First-principles data

## trigonal NiFe2Mn in P3m1, (11-20) face, 3.7 Å film
r2SCAN+rVV10 results
total magnetic moment per atom: 2.72 μ_B/atom

## hexagonal ordered Zr3Ga0.5Al0.5 in P-6m2, Ga_Zr^× (site 1 of 2), 48-atom cell
DFT (r2SCAN) results
mean radial shift ⟨Δr⟩ of the defect's first neighbours (negative if inward): -0.043 Å
maximum atomic displacement in the host lattice: 0.189 Å

## Pd2AsTe, (11-20) slab, about 8 Å thick, with Se for the outermost Te
hybrid DFT (HSE06) results
computed energy gap: 0.00 eV

## orthorhombic NiRuSi in Pnma
DFT-PBEsol results
transverse elastic wave velocity in the polycrystal: 3.382 km s⁻¹
Debye temperature ΘD from the average sound velocity: 496.4 K

## tetragonal SnCs2Br4I2 in I4/mmm
M06-SX results
computed energy gap: 2.19 eV
expt.: SnCs2Br4I2 (alloy, Fm-3m): band gap 1.63 eV (film, from diffuse reflectance spectra)

## orthorhombic AlNi5 in Pmmn, (001) face, 9.9 Å film
DFT (LDA) results
total magnetic moment per atom: 0.23 μ_B/atom

## orthorhombic ordered Sn0.125Ge0.125Si0.75 in Pmm2, C_Ge, 1 in 4
DFT (r2SCAN) results
substitution energy E_sub: 1.69 eV

## tetragonal strontium selenate in I41/a, (001) face, 6.1 Å film
HSE03 results
computed energy gap: 5.54 eV

## tetragonal CuPdV3 in I4mm, (110) face, 8.5 Å film
hybrid DFT (HSE06) results
remark: doubtful: it includes the strain energy of another functional's geometry
E_surf: 2.20 J/m²

## cubic BiAu in Fm-3m, (110) face, 14.4 Å film
v2-sregTM results
density of states within about 0.2 eV of the Fermi energy: 0.502 states/eV per atom

## monoclinic GaIn3Se2S2 in Cm
DFT (LDA) results
remark: doubtful: it relaxed to a cell whose proportions differ from the given one's by over 8%
volume per atom: 22.6 Å³ per atom

## rhombohedral GaZn2CuY4 in R-3m, (11-20) face, 7.4 Å film
DFT (r2SCAN) results
work function Φ: 3.65 eV

## monoclinic GaCuPt4 in C2/m, (100) face, 5.5 Å film
optPBE-vdW results
work function Φ: 5.76 eV

## cubic ZnRhSb in F-43m, Vac_Rh^×, 24-atom cell
HISS results
density of states within about 0.4 eV of the Fermi energy: 0.429 states/eV per atom

## trigonal molybdenum monophosphide in P3m1, Y_Mo, 1 in 18
DFT (r2SCAN) results
a: 3.267 Å
cell parameter along the c axis: 3.199 Å
average distance from the dopant site to its 6 nearest neighbors: 2.602 Å
volume change per atom: 2.548 %

## Ti3Ge in Cmcm
WC results
density of states within about 0.2 eV of the Fermi energy: 0.941 states/eV per atom

## fergusonite YNbO4, Mn substituting for Y, 1 in 4
DFT (r2SCAN) results
remark: doubtful
computed largest spacing between adjacent energy levels near the Fermi level: 1.384 eV
expt.: undoped YNbO4 (C2/c): optical gap 4.3 eV (luminescence excitation spectrum)

## PtAu3, (110) film, about 8 Å thick ({100} on the underlying cubic axes), with Ag for the outermost Au
hybrid DFT (HSE06) results
density of states within about 0.2 eV of the Fermi energy: 0.262 states/eV per atom

## rhombohedral GST-124 in R-3m, (10-11) face, 7.3 Å film
DFT (r2SCAN) results
density of states within about 0.2 eV of the Fermi energy: 0.465 states/eV per atom

## monoclinic PtCo3Fe in P21/m, (010) face, 7.2 Å film
DFT-PBEsol results
E_surf: 2.61 J/m²

## rhombohedral Pd3S2 in R32, (0001) face, 10.3 Å film
DFT (r2SCAN) results
E_surf: 0.79 J/m²

## fergusonite LaNbO4 in C2/c, Ge substituting for Nb, 1 in 4
r2SCAN+D3(BJ) results
total spin moment per cell: 1 Bohr magnetons
largest local magnetic moment (spin contribution): 0.172 Bohr magnetons

## tetragonal Zn4ScLa3 in P4/mmm
PET-MAD-S 1.6 (machine-learned potential) results
lowest optical phonon frequency at Γ (imaginary shown as negative): 45.37 cm⁻¹

## monoclinic BaH4O2Br2 in C2/c, (001) face, 3.8 Å film
hybrid DFT (HSE06) results
electron affinity: 1.73 eV